Calculated properties

According to rVV10, Sn$_{3}$PbSeS$_{3}$ in Imma, orthorhombic (remark: doubtful: it includes the strain energy of another functional's geometry) has an energy relative to the P4/mmm order of -5.079 meV/atom.
According to PBE+D3(BJ), Li$_{2}$Ga$_{2}$SSe$_{3}$ in P3m1, trigonal (remark: without LO-TO splitting) has a top optical phonon of 442 cm-1.
According to DFT (PBE), B2 FeCo has an energy of formation of -0.06 eV/atom.
At the r2SCAN meta-GGA level, RbNaH$_{2}$ in P4/mmm, tetragonal shows a hole mass (harmonic mean over directions) of 0.940 m_e.
According to PBE+U, K$_{3}$PdNiO$_{4}$ in Cmcm, orthorhombic has a net moment of 0.00 μB/atom.
According to DFT (PBE), Co5Ge2Si3 in P4/mmm (-0.5% biaxial strain in the (001) plane) has a net moment of 0.29 μB/atom.
At the DFT (PBE) level, SnSi3 in R3m (on the lattice of GeSi3) (remark: without LO-TO splitting) shows a top optical phonon of 521 cm-1.
At the DFT (PBEsol) level, GeSi$_{5}$ in I$\bar{4}$m2, tetragonal (under biaxial strain of -0.5% in the (110) plane) shows a calculated band gap of 0.38 eV.
According to SevenNet-l3i5 (machine-learned potential), manganese(II) niobate in P4$_{2}$/mnm, tetragonal has a volume of 12.3 Å³/atom. As measured, MnNb2O6 (Pbcn) has a volume of 11.73 Å³/atom (diffraction).
At the PET-OMat-S (machine-learned potential) level, cuprous tetrachloroaluminate in P$\bar{4}$2c, tetragonal shows a lowest optical phonon at the zone centre (negative if imaginary) of 50.82 cm⁻¹.
At the MACE-MPA-0 (machine-learned potential) level, Mn$_{6}$GaSn in P$\bar{6}$m2, hexagonal shows an energy of formation of 0.03 eV/atom.
At the TPSS level, SnSi3C2Ge2 in Pmm2 (-0.75% uniaxial strain along [010]) shows a density of states within about 0.2 eV of the Fermi level of 0.225 states/eV per atom.
According to DFT-LDA, ScInGeSiO$_{7}$ in P1, triclinic has an energy of formation of -2.69 eV/atom.
At the r2SCAN meta-GGA level, HfTa$_{2}$NbO$_{8}$ in Imm2, orthorhombic (ε_[010] = -1%, uniaxial) shows a lattice constant a of 6.798 Å, a lattice constant b of 6.870 Å, a lattice constant c of 6.122 Å, a density of 8.843 g/cm³, a mean distance to the nearest neighbour of 2.007 Å and a shortest distance from Ta to its first shell of neighbours of 1.942 Å.
At the SevenNet-0 (machine-learned potential) level, C15b HfNi$_{5}$ shows an energy of formation of -0.36 eV/atom.
According to HSE06 hybrid DFT, NbZrCrN$_{3}$ in P3m1, trigonal has a net moment of 0.00 μB/atom.
At the HSEsol level, a sheet of PtTe2 shows a calculated band gap of 1.13 eV.
At the LAK level, TaMo in P4/nmm, tetragonal shows a density of states within about 0.2 eV of the Fermi level of 0.620 states/eV per atom and a mean Fermi velocity of 6.525 10⁵ m/s.
According to r2SCAN meta-GGA, GaInO$_{3}$ in R32, rhombohedral (ε_[0001] = +1.5%, uniaxial) has a lattice constant a of 5.261 Å, a lattice constant c of 14.14 Å, a density of 6.835 g/cm³, a mean distance to the nearest neighbour of 2.035 Å, a shortest distance from In to its first shell of neighbours of 2.093 Å and a longest distance from In to its first shell of neighbours of 2.278 Å.
According to PET-MAD-S 1.6 (machine-learned potential), Zr4GeBi7 in Pm has a shear modulus (Hill average) of 40.40 GPa, a Young's modulus (Hill average) of 102.9 GPa, a Poisson's ratio (Hill average) of 0.274, a longitudinal speed of sound in a polycrystal of 3.567 km/s, a transverse speed of sound in a polycrystal of 1.991 km/s and an elastic Debye temperature of 223.3 K.
According to LDA (VWN), AgCrTe2 in R3m (+1% biaxial strain in the (0001) plane) has a largest spin moment on one atom of 3.091 μB.
At the DFT-LDA level, a nanosheet of Ga$_{4}$SeS$_{3}$ (-1.6% in-plane uniaxial strain perpendicular to the shortest lattice vector) (remark: doubtful) shows an electron affinity of 3.98 eV.
At the PET-OMAD-S (machine-learned potential) level, In4P3As in Cm shows an energy of formation of -0.20 eV/atom.
At the SevenNet-0 (machine-learned potential) level, CoPtNi$_{2}$Si$_{4}$ in Pm, monoclinic shows a volume of 12.8 Å³/atom.
At the SCAN level, SnSiO$_{4}$ in Cmmm, orthorhombic shows a calculated band gap of 2.85 eV.
According to HSE06+D4, beta-NaFeO2-type magnesium silicon nitride has a calculated band gap of 5.50 eV. In the lab, MgSiN2 (Pna21) shows a band gap of 5.6 eV (wurtzite-type superstructure, orthorhombic, powder, X-ray absorption and emission spectroscopy).
According to SevenNet-0 (machine-learned potential), Ba2TiSnO6 in Fm-3m has an energy of formation of -2.69 eV/atom.
According to DFT (PBEsol), Mg$_{3}$FeF$_{8}$ in Cmmm, orthorhombic has an energy of formation of -3.08 eV/atom.
According to TPSS, SnSi$_{5}$C$_{6}$ in P3m1, trigonal (under biaxial strain of -1.6% in the (0001) plane) has a mean electron mass of 0.50 m_e.
At the PET-OMat-S (machine-learned potential) level, Si2N2O in Cmc21 (+2.4% biaxial strain in the (001) plane) shows an energy relative to the unstrained cell of 14.86 meV/atom and a mean in-plane stress, positive in tension of 8.281 GPa.
At the DFT (PBE) level, Li2SbNbO6 in Amm2 shows a density of 3.679 g/cm³, a mean distance to the nearest neighbour of 1.915 Å, a lattice constant a of 5.695 Å, a lattice constant b of 6.738 Å, a lattice constant c of 7.634 Å and a mean distance from the Sb site to its 5 nearest neighbours of 1.979 Å.
According to rVV10, 1T-palladium diselenide has a bulk modulus of 62 GPa.